Calculated properties

When InS (Pnnm) is measured, the volume is 23.29 Å³/atom (diffraction). When rhombohedral InS (indium(II) sulfide) (space group R-3m, No. 166) is calculated with r2SCAN+rVV10, the average volume per atom is 26.4 Å³/atom.
When tetragonal YScZr8N10 (space group P4/m, No. 83) is calculated with DFT-r2SCAN, the average volume per atom is 12.2 Å³/atom.
We ran PBE0 on K8Li8Pb7GeF48 (space group P312) and found that its average volume per atom is 16.5 Å³/atom.
When cubic Pr2Hf2O7 (space group Fd-3m, No. 227) is calculated with DFT-r2SCAN, the average volume per atom is 14.0 Å³/atom.